{"compound": "GdPdSb", "space_group": "P6₃mc", "method": "DFT-r2SCAN", "energy release (−ΔE) on reactive uptake of N₂ [eV per molecule]": 1.64, "gravimetric N₂ uptake in the first step [%]": 3.6}
{"compound": "CsLuO₂", "space_group": "P6₃/mmc", "experiment": "CsLuO2 (phase not stated): density 7.8 g/cm³", "method": "DFT-r2SCAN", "calculated density [g/cc]": 7.99, "formation energy ΔEcp relative to the most competing phases [meV per atom]": 5, "cohesive energy [eV per atom]": 5.54}
{"compound": "RbCo₂O₄", "space_group": "P2₁/m", "method": "DFT-r2SCAN", "calculated density [g/cc]": 4.95, "formation energy ΔEcp relative to the most competing phases [meV per atom]": -56, "cohesive energy [eV per atom]": 4.53, "DOS(EF) [per eV per atom]": 0.25}
{"compound": "CoMnF₄", "space_group": "I4₁md", "method": "r2SCAN+U", "calculated density [g/cc]": 4.22, "formation energy ΔEcp relative to the most competing phases [meV per atom]": 4}
{"compound": "CsCu₃Se₃", "space_group": "Pm3̄n", "method": "DFT-PBEsol", "magnetization M [μB/atom]": 0.00}
{"compound": "Lu(OH)Cl₂", "space_group": "P2₁/m", "method": "r2SCAN+D4", "atomic volume [A^3/atom]": 16.8}
{"compound": "LuHf₂TaO₈", "space_group": "P1", "method": "r2SCANh", "calculated smallest direct band-gap energy Eg,dir [eV]": 5.33, "calculated SOC-corrected band gap [eV]": 4.99, "calculated density [g/cc]": 10.47, "formation energy ΔEcp relative to the most competing phases [meV per atom]": 46}
{"compound": "anti-Ruddlesden-Popper Ba₄Sb₂O", "method": "DFT-HSE06", "calculated Eg [eV]": 1.16}
{"compound": "Mn4Br5Cl5", "space_group": "Cm", "method": "r2SCAN+rVV10", "atomic volume [A^3/atom]": 24.9}
{"compound": "Sr₂Pt₅O₁₂", "space_group": "P1̄", "method": "r2SCAN+rVV10", "magnetization M [μB/atom]": 0.00}
{"compound": "AgCd₂GaS₄", "space_group": "Pmn2₁", "method": "DFT-HSE06", "magnetization M [μB/atom]": 0.00}
{"compound": "LaCrSe₃", "space_group": "Pnma", "method": "DFT-r2SCAN", "maximum local magnetic moment [Bohr magnetons]": 2.94, "volume magnetization μ0M [T]": 0.00, "magnetic energy difference ΔE = E_other − EFM (lowest-energy other order) [meV per magnetic atom]": -2}
{"compound": "L12 LaPb₃", "experiment": "formation enthalpy -229.3 kJ/mol (300 K, direct isoperibol calorimetry)", "method": "BEEF-vdW", "E_f [eV per atom]": -0.41}
{"compound": "Li₃SbS₄", "space_group": "R3c", "method": "DFT-r2SCAN", "E_f [eV per atom]": -0.95}
{"compound": "Li₄LaMg₄Al₄", "space_group": "I4/mmm", "method": "DFT-PBE", "calculated density [g/cc]": 2.43, "formation energy ΔEcp relative to the most competing phases [meV per atom]": 36, "cohesive energy [eV per atom]": 2.51, "DOS(EF) [per eV per atom]": 0.40}
{"compound": "Fe2OCl4", "space_group": "C2/m", "method": "r2SCAN+U+rVV10", "maximum local magnetic moment [Bohr magnetons]": 3.58, "volume magnetization μ0M [T]": 0.00, "magnetic energy difference ΔE = E_other − EFM (lowest-energy other order) [meV per magnetic atom]": -194.5}